First-principles data

| Crystal | Symmetry | Case | Theory | Remark | Result | lab value |
|---|---|---|---|---|---|---|
| (110) zinc-blende indium monophosphide surface | F-43m | d_slab = 4.2 Å | HSE06@PBE | - | ionization energy 5.76 eV | ionisation energy = 5.85 eV ((110) face, photoemission) |
| LaPd2Sb2 | P4/nmm | (100) surface, 7.1 Å film | r2SCAN+rVV10 | doubtful: it includes the strain energy of another functional's geometry | surface energy 1.04 J/m2 | - |
| In2Al4P3As3 | Cm | neutral As vacancy (next to 3 Al and 1 In), 36-atom cell, from the pure elements | SevenNet-0 (machine-learned potential) | - | defect formation energy 2.82 eV | - |
| TiNbMn4 | P6_3mc | - | LDA | - | density 8.225 g/cm³; mean distance to the nearest neighbour 2.439 Å; lattice constant a 4.672 Å; lattice constant c 7.702 Å; mean distance from Mn to its 6 nearest neighbours 2.355 Å | - |